- fcc Cu, pressure: 16 GPa: GFN1-xTB (tight binding) volume 12.0 Å³/atom [expt.: Cu (Fm-3m) at ambient pressure: volume 11.58 Å³/atom (diffraction)]